Formula; Space group; System; Method; Result; measured
NiSn; P63/mmc; under uniaxial strain of +1.5% in the [0001] direction, other dimensions fixed; r2SCAN; "mean density of states in a window of roughly ±0.2 eV centred on EF 0.512 states/eV per atom; Fermi-surface average of vF 7.157 10⁵ m/s; strain-induced change in total energy 2.285 meV per atom; uniaxial normal stress (compression negative) 2.832 GPa"; -
GaAl2N3; P3m1; (0001) in-plane biaxial strain of +2%, no out-of-plane cell relaxation; HSE06; calculated band-gap energy 4.08 eV; GaAl2N3 (alloy, P63mc): band gap 4.87 eV (film, optical transmittance and reflectance)